Computed values

| Compound | Space group | System | Method | Remark | Calculated band gap [eV] | experiment |
|---|---|---|---|---|---|---|
| UO$_2$ (urania) | #225 | - | BLYP | - | 0.00 | band gap 1.87 eV (approximate value) |
| 1T-zirconium disulfide | - | at the r2SCAN+rVV10 geometry | GLLB-SC | - | 1.98 | band gap 1.82 eV |
| SrBi$_2$Nb$_2$O$_9$ (strontium bismuth niobate) | #36 | r2SCAN-optimized structure | DD-RSH-CAM with spin-orbit coupling | - | 4.35 | band gap 3.43 eV (orthorhombic) |
| BiCuOSe (bismuth copper oxyselenide) | #129 | r2SCAN-optimized structure | HSE06 hybrid DFT | - | 1.13 | band gap 0.8 eV (tetragonal ZrCuSiAs type, powder, 300 K, UV-Vis diffuse reflectance) |
| alpha-copper(I) azide | - | - | OFR2 | - | 0.80 | band gap 4.17 eV |
| La3CuO2S3 | Pnma | - | r2SCAN+D3 | - | 1.22 | - |
| defect stannite HgIn$_2$Te$_4$ | - | - | r2SCAN meta-GGA | - | 0.84 | band gap 0.9 eV (defect stannite, single crystal, 300 K, direct, E perpendicular to c, electroreflectance) |
| Li$_2$In$_2$GeSe$_6$ | #9 | - | vdW-DF2 | - | 0.90 | band gap 2.3 eV (powder) |
| half-Heusler lithium zinc nitride | - | - | r2SCAN meta-GGA | - | 1.04 | band gap 1.91 eV (at an unstated temperature) |
| cesium gadolinium cadmium selenide CsGdCdSe$_3$ | #63 | - | r2SCANh | - | 3.23 | band gap 2.54 eV (single crystal, (001) face) |
| rutile titanium dioxide | #136 | r2SCAN-optimized structure | r2SCAN0 | - | 4.42 | band gap 3.0 eV (rutile, bulk) |
| huntite-type gadolinium iron borate | - | - | DFT (PBE) | - | 1.02 | - |
| Cr2O3 | R-3c | - | r2SCAN+U | - | 3.03 | band gap 3.3 eV (crystalline) |
| Tl4Nb2S11 | P-1 | on the r2SCAN+rVV10 structure | DD-RSH-CAM with spin-orbit coupling | - | 2.06 | - |
| cesium mercury tin sulfide Cs$_2$HgSn$_3$S$_8$ | #19 | - | HSEsol | - | 2.76 | band gap 2.72 eV (orthorhombic) |
| BaZnOS (barium zinc oxysulfide) | #63 | r2SCAN-optimized structure | QSGW | - | 4.86 | optical gap 3.9 eV (give or take 0.3, at an unstated temperature, by diffuse-reflectance spectroscopy) |
| AlI$_3$ (aluminium iodide) | #14 | - | r2SCANh | - | 4.26 | - |
| YAlO$_3$ (yttrium orthoaluminate) | #62 | - | B3LYP | - | 7.73 | - |
| NaSb | P21/c | - | revPBE+D3 | - | 0.43 | band gap 0.82 eV |
| chalcopyrite magnesium silicon phosphide | #122 | r2SCAN-optimized structure | an optimally tuned hybrid | - | 2.22 | band gap 2.03 eV (chalcopyrite) |
| pyrite-type manganese ditelluride | - | - | B3LYP | - | 1.33 | - |
| cesium dysprosium cadmium selenide CsDyCdSe$_3$ | #63 | - | LAK | 4f levels left out | 2.88 | band gap 2.57 eV (single crystal, (010) face) |
| layered perovskite lanthanum dititanate | #4 | r2SCAN-optimized structure | PBE0 | - | 5.24 | optical gap 4.0 eV |
| gamma-copper(I) bromide | #216 | r2SCAN-optimized structure | r2SCAN0 | - | 3.17 | band gap 2.91 eV (zinc blende, 300 K) |